C₁₃H₁₅N₃O₂S (space group #2)
functional: HSE06 hybrid DFT
computed least direct gap: 5.29 eV
computed band gap with spin-orbit coupling: 5.23 eV

CsLa2CuSe4 (space group Cmcm)
functional: HSE06 hybrid DFT
computed least direct gap: 1.85 eV
computed band gap with spin-orbit coupling: 1.78 eV

SrZn₂Sb₂ (space group #62)
functional: r²SCAN+rVV10
computed least direct gap: 0.39 eV
computed band gap with spin-orbit coupling: 0.25 eV
experimental value: SrZn2Sb2 (P-3m1): band gap = 0.27 eV (polycrystal, thermal gap from the Seebeck maximum)

C₆H₂Cl₃I (space group #14)
functional: HSE06 hybrid DFT
computed least direct gap: 4.30 eV
computed band gap with spin-orbit coupling: 4.19 eV
computed least direct gap with spin-orbit coupling: 4.23 eV